Fe<sub>6</sub>AlInC<sub>2</sub> (Fm-3m) / AM05 / average DOS within approximately ±0.4 eV of the Fermi level 1.001 states/eV per atom / spin polarisation of the electronic states near the Fermi level -42.94 % / largest atomic spin magnetic moment 1.096 Bohr magnetons
ZnO, (10-10) surface, 11.4 Å slab / HSE06@PBE / E<sub>vac</sub> − E<sub>CBM</sub> 4.85 eV; vs expt.: electron affinity = 4.6 eV ((10-10) face)
Ga<sub>2</sub>O<sub>3</sub> (R-3), (11-20) surface, 5.1 Å slab / HSE06@PBE / calculated band gap E<sub>g</sub> 3.66 eV; vs expt.: bulk Ga2O3 (monoclinic, C2/m): band gap = 4.9 eV
CsRbCl<sub>2</sub> (P4/mmm) / vdW-DF-cx / maximum zone-centre phonon frequency ω<sub>max</sub> of the modelled cell 151.8 cm⁻¹ / ΔH<sub>mix</sub> relative to RbCl (Pm-3m) and CsCl (Pm-3m) 10.17 meV/atom
Pb3C2Ge (P3m1), (11-20) surface, 8.0 Å film / r2SCAN meta-GGA / ionization potential (IP) 4.32 eV
TaNbN<sub>2</sub> (P-6m2) / DFT (PBE) / arithmetic mean of the Voigt and Reuss shear moduli 228.6 GPa / polycrystalline Young's modulus (Hill) 556.1 GPa / elastic stiffness constant C<sub>11</sub> 603.6 GPa / elastic stiffness constant C<sub>12</sub> 200.8 GPa / elastic stiffness constant C<sub>13</sub> 138.2 GPa / elastic stiffness constant C<sub>33</sub> 786.9 GPa
GaAlP2 (R3m), (11-20) surface, 5.8 Å film / DFT (PBE) / E<sub>surf</sub> 0.88 J/m²
tetragonal FeTe (P4/nmm), atomically thin sheet, 1-layer / PBE+D3(BJ) / energy of cleavage 0.59 J/m²
Al<sub>6</sub>PAs<sub>3</sub>Sb<sub>2</sub> (P1), point defect Sn<sub>As</sub> (site 3 of 3), 1 out of 6 / r2SCAN meta-GGA / calculated widest band gap in the vicinity of the Fermi level 0.813 eV / calculated HOMO-LUMO gap 0.000 eV
MoSiC<sub>2</sub> (P6<sub>3</sub>mc) / DFT (PBE) / average DOS within approximately ±0.2 eV of the Fermi level 0.357 states/eV per atom / arithmetic mean of the Voigt and Reuss shear moduli 101.0 GPa / polycrystalline Young's modulus (Hill) 261.4 GPa / elastic stiffness constant C<sub>11</sub> 362.1 GPa / elastic stiffness constant C<sub>12</sub> 146.7 GPa / elastic stiffness constant C<sub>13</sub> 113.5 GPa
SnSSe (P-3m1) / PBE+D3(BJ) / lattice parameter a 3.754 Å / unit-cell edge length c 23.62 Å / ρ<sub>calc</sub> 5.293 g/cm3 / avg. NN distance r<sub>NN</sub> 2.642 Å / mean interlayer distance 5.906 Å
CsCl-type RbBr (Pm-3m), (110) surface, 17.3 Å film / PBE+D3 / ionization potential (IP) 5.27 eV
GeSi<sub>2</sub>C<sub>2</sub>Sn (P3m1), neutral point defect O<sub>i</sub>, periodic cell with 24 atoms / DFT (PBEsol) / average DOS within approximately ±0.4 eV of the Fermi level 0.102 states/eV per atom
YScInN3, (010) film, about 7 Å thick (on the ordered crystal's own axes), with Ga for the outermost Y / HSE06 hybrid DFT / calculated band gap E<sub>g</sub> 1.29 eV
W<sub>3</sub>MoO<sub>12</sub> (P4), point defect N<sub>O</sub> (site 6 of 6), 8.33% N-doped / r2SCAN meta-GGA / total spin magnetic moment of the cell 1 Bohr magnetons / largest atomic spin magnetic moment 0.271 Bohr magnetons
In<sub>8</sub>AlGaP<sub>6</sub>As<sub>4</sub> (P1) / PBE+D3(BJ) / ΔH<sub>mix</sub> relative to In<sub>4</sub>GaP<sub>3</sub>As<sub>2</sub> (Cm) and In<sub>4</sub>AlP<sub>3</sub>As<sub>2</sub> (Cm) 0.212 meV/atom